Simulation summary

r2SCAN+rVV10 predicts that ReCl$_{5}$ (space group I4/m) has a density ρ of 4.14 g/cm^3 and an energy of cohesion of 3.17 eV atom⁻¹. Experiment gives ReCl5 (monoclinic, P21/c) a density of 3.9 g/cm³.

r2SCAN+rVV10 predicts that AgBeP (space group P4/nmm) has a magnetic moment per atom of 0.0 μ_B/atom.

HSEsol predicts that PbCu$_{2}$S$_{2}$ (space group I4/mmm) has a magnetic moment per atom of 0.0 μ_B/atom.

DFT (r2SCAN) gives KCuCoO$_{3}$ (space group C2/c) a magnetic moment per atom of 0.0 μ_B/atom.

DFT (r2SCAN) gives CaHo$_{2}$ZrN$_{4}$ (space group Fmm2) a cell volume per atom of 14 Å3/atom.

DFT (r2SCAN) gives KMn$_{2}$CuAs$_{2}$ (space group I4/mmm) a theoretical electronic band gap of 1.0 eV.

r2SCAN+rVV10 predicts that CaBe$_{2}$(BO$_{3}$)$_{2}$ (space group R-3) has a heat of formation of -2.9 eV atom⁻¹.

r2SCAN+rVV10 predicts that K4BaAs2 (space group Pnma) has a magnetic moment per atom of 0.0 μ_B/atom.

hybrid DFT (HSE06) gives TlLaSe$_{2}$ (space group P-3m1) a cell volume per atom of 33 Å3/atom.

DFT (PBEsol) predicts that tetragonal spinel Cu$_{2}$GeO$_{4}$ has a frontier d bandwidth W$_{d}$ of 1.21 eV, a dominant hopping parameter t for the frontier d bands of 0.125 eV, an effective lattice dimensionality set by the strong intersite hopping amplitudes of 2 and a frontier d-level spread of 0.00 eV.

the learned potential PET-MAD, at its own relaxed structure and not DFT's predicts that ThTiPO (space group P4/nmm) has an equilibrium volume predicted by a machine-learned interatomic potential of 17.09 Å3/atom, an E$_{f}$ (MLIP energies, MLIP-relaxed geometries) of -2.357 eV atom⁻¹ and a ML-potential decomposition energy (negative if stable, all structures relaxed with the same potential) of 78 meV atom⁻¹.

r2SCAN+rVV10 gives K$_{2}$ZnBr$_{4}$ (space group P2$_{1}$) a cell volume per atom of 32 Å3/atom. As measured, it has a volume of 32.63 Å³/atom (144 K, diffraction).

r2SCAN+rVV10 gives TaF$_{5}$ (space group I4/mmm) a modulus of elasticity in shear of 18 GPa and a tensile modulus of 45 GPa.

DFT (r2SCAN) gives KAg$_{4}$F$_{3}$ (space group P-3m1) a magnetic moment per atom of 0.0 μ_B/atom.

DFT (r2SCAN) gives Na$_{2}$AuTl (space group Pnma) (no spin) a density ρ of 7.58 g/cm^3, an energy of cohesion of 2.18 eV atom⁻¹ and a total density of states (TDOS) at E$_{F}$ of 0.35 per eV per atom.

DFT (r2SCAN) gives NaAuS$_{2}$ (space group P-42$_{1}$m) a heat of formation of -0.6 eV atom⁻¹.

hybrid DFT (HSE06) gives AgSbS2 (space group R3) a theoretical E$_{g}$^dir of 1.87 eV. As measured, AgSbS2 (miargyrite, monoclinic, Cc) has a band gap of 1.72 eV (powder, diffuse reflectance spectroscopy).

r2SCAN+rVV10 predicts that In$_{3}$SbSeS$_{2}$ (space group P3m1) has a heat of formation of -0.6 eV atom⁻¹.

DFT (r2SCAN) gives PaHO$_{2}$ (space group P6$_{3}$/mmc) a heat of formation of -2.6 eV atom⁻¹.

DFT (r2SCAN) gives Tl2O3 (space group R-3c) a cell volume per atom of 14 Å3/atom. In experiments on Tl2O3 (Ia-3), the volume is 14.61 Å³/atom (diffraction).

DFT (r2SCAN) gives Sc2Mn3Rh (space group P63/mmc) a maximum local magnetic moment of 3.51 Bohr magnetons, a magnetisation μ$_{0M}$ of 0.29 T, a spin polarization ratio at the Fermi energy (absolute value) of 20 % and an energy of the lowest non-ferromagnetic order relative to the ferromagnetic state of -163.7 meV per magnetic atom.

r2SCAN+rVV10 gives RbZn$_{2}$(BO$_{3}$)F$_{2}$ (space group R32) a cell volume per atom of 13 Å3/atom.

DFT (PBE) predicts that Fe$_{3}$B$_{2}$ (space group Pnma) has a maximum local magnetic moment of 1.95 Bohr magnetons, a magnetisation μ$_{0M}$ of 1.13 T, a spin polarization ratio at the Fermi energy (absolute value) of 25 % and an energy of the lowest non-ferromagnetic order relative to the ferromagnetic state of 38 meV per magnetic atom.

DFT (r2SCAN) gives BaSi$_{2}$S$_{5}$ (space group Fd-3m) a cell volume per atom of 25 Å3/atom.